Simulation summary

ordered Si$_{0.5}$Ge$_{0.25}$Sn$_{0.25}$ (P3m1), -1% biaxial strain in the (10-10) plane by PBEsol -> volume 23.6 Å³/atom
TiTeSe2S2 (P-1) by optPBE-vdW -> volume 24.8 Å³/atom
In$_{4}$NAs$_{3}$ (Amm2) by HSE06 -> volume 24.8 Å³/atom
ordered CdGe$_{0.5}$Si$_{0.5}$P$_{2}$ (I$\bar{4}$) by PET-MAD-S 1.6 (machine-learned potential) -> volume 21.9 Å³/atom
Hf$_{2}$SnSSe$_{5}$ (P3m1) by rVV10 -> volume 25.8 Å³/atom
Pt2Au3 (R-3m), +1% biaxial strain in the (0001) plane by PBEsol -> volume 16.3 Å³/atom
Al3BN4 (R3m) by PBEsol -> volume 9.4 Å³/atom
Ge$_{2}$SiC (P$\bar{4}$m2), +0.75% uniaxial strain along [110] by LDA -> volume 16.1 Å³/atom
Ta$_{5}$V (P2/m) by PBEsol -> volume 16.9 Å³/atom
Ta$_{2}$TiW$_{3}$ (Cmmm) by r²SCAN -> volume 16.5 Å³/atom
RaS (P63/mmc) by r²SCAN+D4 -> volume 35.2 Å³/atom
calcium monoaluminate (Cmcm) by MACE-MPA-0 (machine-learned potential) -> volume 9.8 Å³/atom; vs experiment: CaAl2O4 (P21/c): volume = 12.73 Å³/atom (diffraction)
ordered CsK$_{0.5}$Rb$_{0.5}$S (P$\bar{4}$m2) by LDA -> volume 37.7 Å³/atom
LaO$_{2}$ (C2/m) by r²SCAN -> volume 15.5 Å³/atom
Al$_{6}$WO$_{12}$ (R$\bar{3}$), at 2 GPa by PBEsol -> volume 9.0 Å³/atom
ordered WSe$_{1.5}$Te$_{0.5}$ (Cm) by SevenNet-0+D3(BJ) (machine-learned potential) -> volume 21.5 Å³/atom
Ruddlesden-Popper Sr$_{2}$MnO$_{4}$, -1.2% biaxial strain in the (100) plane by PBEsol (remark: not the ground state) -> volume 12.4 Å³/atom; vs experiment: unstrained Sr2MnO4 (I4/mmm): volume = 12.80 Å³/atom (diffraction)
HfTi$_{4}$VN$_{6}$ (P3m1) by PET-OMat-S (machine-learned potential) -> volume 9.8 Å³/atom
InAl$_{2}$P$_{2}$As (I$\bar{4}$m2) by PBEsol -> volume 22.8 Å³/atom
FrTlIBr (P2/m) by PBEsol -> volume 45.7 Å³/atom
ZrTaAlC (Cm) by HSE03 -> volume 15.6 Å³/atom
SrScAgSe3 (Cmcm) by PBEsol -> volume 23.1 Å³/atom
Pd$_{9}$Mg$_{2}$Cd (P$\bar{3}$m1) by PBEsol -> volume 15.1 Å³/atom
ordered Sn$_{0.75}$Ge$_{0.25}$Se (Pm) by rVV10 -> volume 27.9 Å³/atom